Computed values

Calculations on a freestanding sheet of ZnBr2 with r2SCAN+D3(BJ)-ATM yield an ionization potential of 7.30 eV.
Calculations on a (001) thin film of CsLiPbSe2 (around 10 Å in thickness, indices relative to the ordered structure's axes, outermost Cs exchanged for Rb) with LDA yield an ionization potential of 4.11 eV.
With LDA, we obtain for a freestanding sheet of RhGaSe3 an ionization potential of 5.68 eV.
With LDA, we obtain for the (100) surface plane of NaZnAsO4 (I-4, #82) (thickness t = 10.2 Å) an ionization potential of 6.92 eV.
With HISS, we obtain for the (100) surface plane of ordered PbSe0.4Te0.6 (Immm, #71) (thickness t = 6.7 Å) (remark: doubtful: the cells may differ in a second way, such as a distortion that only some of them made, so their differences needn't come from the stated change) an ionization potential of 4.99 eV.
With GGA-PBEsol, we obtain for the (010) surface plane of SrAgCrTe3 (P21/m, #11) (thickness t = 8.4 Å) an ionization potential of 4.21 eV.
Calculations on the (11-20) surface plane of ilmenite-type CaSnO3 (thickness t = 8.3 Å) with GGA-PBEsol yield an ionization potential of 6.34 eV. Measurements on CaSnO3 (Pnma) find an ionisation energy of 8.207 eV (film, 17 nm, in situ UPS).
Calculations on the (10-10) surface plane of Ba2TiMnSe6 (P-3m1, #164) (thickness t = 12.0 Å) with HSE (remark: not the ground state) yield an ionization potential of 4.31 eV.